ordered Sn0.5Ge0.5Te, two-dimensional crystal, bilayer, 180° twist, Sn on top of Ge by rev-vdW-DF2 => computed bandgap 0.00 eV
TaTeS3 (Ama2, No. 40) by WC => N(E) within ~0.4 eV of EF 0.306 states/eV per atom
A15 trimolybdenum silicide by r2SCAN => V/N 14.6 Å³ per atom [experimental value: volume = 14.58 Å³/atom (diffraction)]
KScO2 (P6_3/mmc, No. 194) by HSE06 => E_f -2.91 eV atom⁻¹